Within r²SCAN, hexagonal-diamond Ge (P63/mmc) (-1.2% biaxial strain in the (11-20) plane) is found to have an atomic volume of 22.4 Å³ per atom. In the lab, unstrained Ge (Fd-3m) shows a volume of 22.63 Å³/atom (diffraction).
Sc2HfAlC (No. 123) was studied in HSE06, where its atomic volume equals 17.9 Å³ per atom.
Within SG4, Mg2Hg4Se5Te (No. 156) is found to have an atomic volume of 29.0 Å³ per atom.
Within WC, monoclinic Ga2O3 is found to have an atomic volume of 10.7 Å³ per atom. Experiment gives it a volume of 10.44 Å³/atom (273 K, diffraction).
Ni2AuPb (No. 123) was studied in OFR2, where its atomic volume equals 15.1 Å³ per atom.
Within r²SCAN, MgZnGaAl2 (No. 107) is found to have an atomic volume of 18.0 Å³ per atom.
Nb8Au (No. 139) was studied in LDA, where its atomic volume equals 17.2 Å³ per atom.
Within r²SCAN, RhPdAg4 (No. 47) is found to have an atomic volume of 16.2 Å³ per atom.
HfZrTiN3 (No. 186) was studied in PBEsol, where its atomic volume equals 10.9 Å³ per atom.
Within MACE-MPA-0 (machine-learned potential), NiAg5 (No. 65) ((001) biaxial strain, ε = +0.75%) is found to have an atomic volume of 16.9 Å³ per atom.
Hf3ZrN (Pm-3m) was studied in PBEsol, where its atomic volume equals 17.8 Å³ per atom.
YGaO2Te (P4mm) was studied in HSE06, where its atomic volume equals 18.0 Å³ per atom.